DFT results

1. PtCu3 [Pm-3m]: revPBE atomic volume 13.2 Å³ per atom
2. Na₂W₂O₇ (sodium tungsten oxide) [Cmce, orthorhombic]: revPBE atomic volume 15.8 Å³ per atom [measured: volume 14.36 Å³/atom (diffraction)]
3. karrooite (MgTi2O5) [Cmcm]: r2SCAN, at 300 K with vibrations atomic volume 11.5 Å³ per atom [measured: volume 11.37 Å³/atom (diffraction)]
4. LaAl [Cmcm]: HSEsol atomic volume 25.9 Å³ per atom